r2SCAN meta-GGA predicts that PdSiTe2 in #122 has a ρ of 5.89 g/cm³, an energy above the convex hull of competing phases of 291 meV/atom, a cohesive energy of 3.35 eV per atom and a density of states at the Fermi level of 0.02 per eV per atom.
BEEF-vdW predicts that Sr3Ca3RhPd2 in #189 has a ρ of 4.31 g/cm³ and a density of states at the Fermi level of 0.42 per eV per atom.
r2SCAN meta-GGA predicts that vaterite-type YBO3 in C2/c has an atomic volume of 10.9 Å3/atom. Experimentally, YBO3 (Cmcm) has a volume of 10.89 Å³/atom (diffraction).
r2SCAN+rVV10 predicts that BC35N2 in #8 has a magnetization M of 0.01 Bohr magnetons per atom.
HSE06 hybrid DFT predicts that BeF2 in #12 has a computed smallest valence-to-conduction band separation at the same k-point of 10.36 eV.
r2SCAN meta-GGA gives Zn2TiGeN4 in #82 an E_b (hydrogenic donor) of 106.5 meV, an effective Bohr radius of a hydrogenic donor of 5.4 Å and a static permittivity ε_s in the screened Coulomb potential of a point charge of 12.4.
r2SCAN meta-GGA predicts that Ca3Lu3Ir3PtGe2Si4 in Cm has a compression modulus of 103 GPa.
DFT (PBEsol) predicts that BeHfN2 in #156 has a magnetization M of 0.00 Bohr magnetons per atom.
r2SCAN meta-GGA gives Na8Al6Si6O25 in #195 a magnetization M of 0.00 Bohr magnetons per atom.
r2SCAN+rVV10 predicts that the (110) surface of ScSbO4 in I41/a has an ionisation potential from a semi-local functional of 8.02 eV and a χ (semilocal DFT) of 4.99 eV.
HSE06 hybrid DFT predicts that La3Lu2Al3O12 in Ia-3d has a magnetization M of 0.00 Bohr magnetons per atom.
r2SCAN meta-GGA predicts that Ca3B2N4 in #166 has a computed VBM–CBM gap of 2.91 eV.
r2SCAN meta-GGA gives CuBS2 in I-42d a ρ of 4.09 g/cm³, an energy above the convex hull of competing phases of -16 meV/atom and a cohesive energy of 4.44 eV per atom.
r2SCAN meta-GGA predicts that BiFeCl4 in #12 has a formation energy per atom of -0.99 eV per atom.
HSE06 hybrid DFT gives ZnPd3O6 in Cmmm a computed smallest valence-to-conduction band separation at the same k-point of 1.11 eV and a bandgap calculated with spin–orbit coupling (SOC) of 1.08 eV.
r2SCAN meta-GGA predicts that LuFe2P2 in #139 has an atomic volume of 13.1 Å3/atom.